DFT results

[r2SCAN] ScAu2In [Fm-3m], (111) surface: work function Φ = 4.48 eV
[PBEsol] B4Mg [Pnma, #62]: volume = 8.8 Å³ per atom [lab value: volume 9.04 Å³/atom (diffraction)]
[r²SCAN+DMFT at 600 K with a fixed double counting, paramagnetic] AsCrFe [P-62m, #189]: gap in the paramagnetic DMFT spectral function = 0.0 eV, max. local √⟨m_z²⟩ (DMFT) = 3.87 μ_B, largest persistent on-site moment along one axis in the paramagnetic DMFT solution = 3.66 μ_B [lab value: band gap 0 eV (metallic, no gap)]
[DD-r²SCANH with spin-orbit coupling] Cu2MgS3SeSi [Cm, #8]: computed electronic band gap = 3.06 eV
[HSE06, with r²SCAN's spin-orbit correction] BaLu2O4 [Pnma, #62]: computed cell absorber Eg = 4.54 eV
[r2SCAN] H6Li2Pt [Fm-3m, #225]: H2 release energy = 0.40 eV per molecule, weight fraction released as H2 in the first step = 0.94 %
[HSE06] Hf3O8Zr [P1, #1]: volume = 11.2 Å³ per atom
[r²SCAN+DMFT at 600 K, paramagnetic] HfO9V3 [Cc, #9]: max. local √⟨m_z²⟩ (DMFT) = 1.56 μ_B, largest persistent on-site moment along one axis in the paramagnetic DMFT solution = 0.85 μ_B
[r2SCAN] Cu2PdTi2 [Immm, #71], nonmagnetic calculation: computed electronic band gap = 0.00 eV
[r2SCAN] Fe2CuGe2 [Pmma]: calculated density = 7.88 g/cm3, energy above the convex hull of competing phases = 52 meV atom⁻¹, crystal binding energy relative to isolated atoms = 4.19 eV atom⁻¹, density of states at the Fermi energy = 0.28 per eV per atom
[r2SCAN] Ge5Ni3Sc2(010) surface [Cmc21, #36], nonmagnetic calculation: work function Φ = 4.29 eV
[r2SCAN] Au2Ni4Si7 [P-4m2, #115]: heat of formation = -0.20 eV atom⁻¹
[r²SCAN+rVV10] H3O4P [R3, #146]: calculated density = 1.96 g/cm3, energy above the convex hull of competing phases = 14 meV atom⁻¹, crystal binding energy relative to isolated atoms = 4.37 eV atom⁻¹ [lab value: H3O4P (P21/c): cohesive energy 3243.3 kJ/mol (enthalpy of atomisation at 298.15 K); H3O4P (phase not stated): density 2.064 g/cm³ (78 K, gas volumetry)]
[r2SCAN] Fe3Pt5 [Ibam, #72]: net magnetic moment μ = 1.48 μ_B/atom
[r²SCAN+U] CaFeLaO6W [P1, #1]: net magnetic moment μ = 0.00 μ_B/atom
[the RPA on formation and cohesion (on r²SCAN's orbitals)] HfNaSe2 [R-3m, #166]: formation energy in the random phase approximation = -1.41 eV atom⁻¹, cohesive energy in the random-phase approximation = 4.43 eV atom⁻¹